Simulation summary

[r2SCAN] MoTiNb2 [C2/m]: λ = 1.095, electron mean free path at 300 K = 2.706 nm; vs lab value: MoTiNb2 (alloy, Im-3m): electron–phonon coupling constant = 0.55 (by McMillan's formula, McMillan formula from Tc and Debye temperature)
[revTPSS] GaHg2CuS4 [I-4] (remark: doubtful: it includes the strain energy of another functional's geometry): E_f = -0.29 eV per atom
[r2SCAN+D3(BJ)-ATM] RhLiNa2H6 [Fm-3m]: cell volume per atom = 9.1 Å^3/atom
[r2SCAN] SnSi3Ge4 [Pm] (remark: without LO-TO splitting): highest-frequency Γ mode without LO–TO splitting = 460 cm-1
[HSE06] BiY2O2 [I4/mmm]: cell volume per atom = 20.1 Å^3/atom
[PBEsol] AlFe4Ge3 [Im-3m]: cell volume per atom = 11.4 Å^3/atom
[rVV10] Sc2SeSCl2 [Pmm2]: cell volume per atom = 24.1 Å^3/atom
[r2SCAN] Ga2In2NAs3 [Cm]: cell volume per atom = 21.9 Å^3/atom
[SG4] PdAl5 [I4/mcm]: density of states N(E) averaged over approximately E_F ± 0.4 eV = 0.279 states/eV per atom
[HSE06] chalcopyrite-type SnZnSb2: calculated band gap E_g = 0.50 eV; vs lab value: band gap = 0.4 eV (chalcopyrite, 298 K)
[HSE06] Cd2SnO4 [Pbam]: a = 5.568 Å, lattice parameter b = 9.970 Å, cell length c = 3.194 Å, volumetric mass density = 7.633 g/cc, avg. NN distance r_NN = 2.123 Å, shortest Sn nearest-neighbour distance = 2.047 Å; vs lab value: a = 5.546, b = 9.888, c = 3.193 Å (diffraction, on the paper's own axes)
[HSE06] MoNiO3 [R-3], under biaxial strain of +2% in the (0001) plane (remark: doubtful: the cells may be in different spin or electronic states, so their differences needn't come from the stated change): maximum site-projected spin moment = 1.613 μ_B
[PET-MAD-S 1.6+D3(BJ) (machine-learned potential)] CaCu2SiS3Se [Cm]: cell volume per atom = 19.8 Å^3/atom
[HSE06] Ni2MoZrGe4 [P4mm]: net magnetic moment μ = 0.17 Bohr magnetons per atom
[PET-OMat-S (machine-learned potential)] Cu2ZnSnS2Te2 [Fmm2], at 4 GPa: lowest zone-centre optic mode frequency (negative when imaginary) = 45.02 cm-1
[MACE-MPA-0 (machine-learned potential)] TaZrLaO6 [P-31c] (remark: without LO-TO splitting): highest-frequency Γ mode without LO–TO splitting = 712 cm-1
[LDA] Ru3CdSiGe [I4/mmm] (remark: doubtful: it includes the strain energy of another functional's geometry): E_f = -0.23 eV per atom
[HLE17] V2Mg2O7 [P-1], [100] axis strained uniaxially by -0.8%: calculated minimum direct band gap = 2.728 eV
[SevenNet-0 (machine-learned potential)] PtAgNaCl6 [P312]: B_0 = 18 GPa
[PBEsol] RhCrHf2 [P4/mmm]: cell volume per atom = 16.3 Å^3/atom
[WC] Ga2AgV [P4/mmm] (remark: doubtful): average Fermi velocity = 3.931 10⁵ m/s
[HSE06] Tl2MgSiSe4 [I-42m], in the MgTl2SiTe4 lattice: calculated minimum direct band gap = 1.541 eV
[LDA] AlCoIrNb [F-43m]: density of states N(E) averaged over approximately E_F ± 0.2 eV = 0.760 states/eV per atom, average Fermi velocity = 1.929 10⁵ m/s, spin polarisation in the vicinity of the Fermi level = 4.38 %
[r2SCAN] ScSbO4 [P2/c]: volumetric mass density = 5.476 g/cc, avg. NN distance r_NN = 1.982 Å, a = 4.782 Å, lattice parameter b = 5.658 Å, cell length c = 5.177 Å, cell angle beta (conventional cell) = 92.65 °